First-principles data

rhombohedral NaClF6 (R-3m) / DFT-HSE06 / ΔE_f: -0.95 eV/atom
trigonal Pd3CuIn2 (P3m1) / DFT-PBEsol / ΔE_f: -0.14 eV/atom
tetragonal MgGa2Te4 (I422) / SevenNet-l3i5 (machine-learned potential) / ΔE_f: -0.34 eV/atom
NiZnAs (F-43m) / RPA@r2SCAN / ΔE_f: -0.26 eV/atom
V5ReRu4 (P4/mmm) / optPBE-vdW / ΔE_f: -0.26 eV/atom
monoclinic TiMnAu6 (C2/m) / BEEF-vdW / ΔE_f: -0.15 eV/atom
orthorhombic HCdOF (Pmn2_1) / RPA@r2SCAN / ΔE_f: -1.63 eV/atom
tetragonal Lu2Pd3ZnSi4 (P-4m2) / DFT (LDA) / ΔE_f: -0.79 eV/atom
IrNi3SiGe (P-6m2) / RPA@r2SCAN / ΔE_f: -0.23 eV/atom
tetragonal Pt6AgAuZn4 (I4/mmm) / PET-OMat-S (machine-learned potential) / ΔE_f: -0.39 eV/atom
tetragonal Mg4Pt3Hg (P4/mmm) / AM05 (remark: doubtful: it includes the strain energy of another functional's geometry) / ΔE_f: -0.63 eV/atom
cubic PbSiO4 (F-43m) / DFT-HSE06 / ΔE_f: -1.55 eV/atom
monoclinic Ge8Bi2AsP3 (Pm) / DFT (LDA) / ΔE_f: 0.15 eV/atom
monoclinic TaSn2S2Se4 (C2/m) / r2SCAN+rVV10 / ΔE_f: -0.61 eV/atom
orthorhombic KGe6 (Cmcm) / DFT-HSE06 / ΔE_f: 0.01 eV/atom
monoclinic C7H6N2O8 (C2) / DFT (LDA) (remark: doubtful: it includes the strain energy of another functional's geometry) / ΔE_f: -0.65 eV/atom
RhGe (Pnma) / r2SCAN+rVV10 (remark: doubtful: it includes the strain energy of another functional's geometry) / ΔE_f: -0.58 eV/atom; vs lab value: formation enthalpy = -110 kJ/mol (by direct synthesis calorimetry)
tetragonal FePdMg2N (P4/mmm) / DFT-HSE06 (remark: doubtful: it includes the strain energy of another functional's geometry) / ΔE_f: -0.41 eV/atom
cubic Mn6NiAl (Pm-3) / DFT-PBEsol / ΔE_f: -0.03 eV/atom
cubic Co7Ag (Fm-3m) / BEEF-vdW / ΔE_f: 0.24 eV/atom
tetragonal La2Ni3MnGa4 (P-4m2) / DFT-r2SCAN / ΔE_f: -0.52 eV/atom
rhombohedral ZnAsP (R3m) / PET-OMAD-S (machine-learned potential) / ΔE_f: 0.14 eV/atom
tetragonal CaZr4N5 (I4/m) / DFT-r2SCAN / ΔE_f: -1.86 eV/atom
monoclinic Y2CoReCSi2 (Cm) / DFT (LDA) (remark: doubtful: it includes the strain energy of another functional's geometry) / ΔE_f: -0.72 eV/atom